At the PBEsol level, a CePd2In(10-10) slab (P63/mmc) (11.9 Å thick layer) shows a density of states within about 0.2 eV of the Fermi level of 2.348 states/eV per atom and a largest spin moment on one atom of 0.851 μB.
At the r2SCAN level, the (010) surface of Pd3As2 (Ibam) (15.4 Å film) shows a mean distance to the nearest neighbour of 2.456 Å, a distance between the film's outermost nuclei of 13.16 Å and a shortest distance between two atoms of 2.409 Å.
In the lab, CrSi2 (P6422) shows a highest zone-centre phonon of 456 cm⁻¹ (single crystal, 295 K, circularly polarised Raman). According to PBEsol, CrSi2 (chromium disilicide) (Fddd) (remark: without LO-TO splitting) has a highest zone-center phonon of 506 cm⁻¹.
According to PBEsol, Zn3S2Te (P63mc) has an elastic constant C33 of 126.1 GPa, an elastic constant C44 of 24.48 GPa, a Poisson's ratio (Hill average) of 0.302, a longitudinal speed of sound in a polycrystal of 4.622 km/s, a transverse speed of sound in a polycrystal of 2.460 km/s and an elastic Debye temperature of 292.3 K.